Computed values

GaSnBi (No. 107); GGA-PBEsol; cell volume per atom 25.0 A^3/atom
NH4At (P-43m), (110) surface, 12.3 Å film; SG4; electron affinity (EA) 2.45 eV
GaAsO4 (110) surface (No. 20), thickness t = 10.0 Å; r²SCAN (remark: doubtful); closest atom–atom distance 1.666 Å
BiO2 (P-1), Cr substituting for Bi (6-fold site), 1 in 12; r²SCAN; theoretical largest eigenvalue gap in the neighborhood of the Fermi level 0.894 eV; theoretical energy gap between occupied and unoccupied states 0.894 eV; vs measured: undoped BiO2 (C2/c): optical gap 2.0 eV (at an unstated temperature)
CaAg2TeSe4 (Imma), (110) surface, 8.5 Å film; r2SCAN+rVV10; E_vac − E_VBM 4.92 eV
ZrCuGaGe (P4/nmm), Zn substituting for Cu, 1 in 8; SOGGA; energy of substitution -0.01 eV
TaRh (001) surface (No. 51), thickness t = 14.3 Å; r²SCAN; DOS near E_F (about ±0.4 eV) 0.856 states/eV per atom
LaIrSbO (No. 129); SevenNet-0 (machine-learned potential); cell volume per atom 21.0 A^3/atom